Computed values

| compound | space group | case | theory | calculated minimum direct energy gap [eV] | lab value |
|---|---|---|---|---|---|
| tetragonal Br₅Cs₃Zn | I4/mcm, No. 140 | (001) biaxial strain, ε = -4.5% | HSE06@PBE | 4.952 | - |
| rhombohedral SSeZn₂ | R3m, No. 160 | at 3 GPa | HSE06@PBE | 2.542 | - |
| tetragonal AsNaZn | P4/nmm, No. 129 | (001) biaxial strain, ε = +0.75% | PBE | 0.358 | - |
| monoclinic Mo₄SSe₇ | Pm, No. 6 | - | LDA | 1.028 | - |
| Y3GaO6 | R3 | - | PBEsol | 4.321 | Y3GaO6 (Cmc21): band gap = 5.49 eV (powder, UV-visible absorption) |
| orthorhombic AlAs₃B₂ | Cmcm, No. 63 | - | HSE06@PBE | 1.139 | - |
| monoclinic Mg₃SSe₇Zn₅ | Pm, No. 6 | - | PBE0@PBE | 3.295 | - |
| rhombohedral Br₃Cs₂F₃In₂ | R3m, No. 160 | (0001) biaxial strain, ε = +3.6% | LDA | 2.874 | - |
| 2H-S₂Sn | - | (0001) biaxial strain, ε = -1.2% | TASK | 2.667 | unstrained S2Sn (CdI2 type (C6), P-3m1): smallest direct gap = 2.88 eV (direct transition, optical absorption) |
| antifluorite K₂Se | - | - | PBE0@PBE | 4.098 | - |
| monoclinic GaIn₄N₆Sc | Cm, No. 8 | - | HSE06 | 1.920 | - |
| PbFI | - | sheet, -1.5% biaxial strain in its plane | HSE06 | 3.740 | - |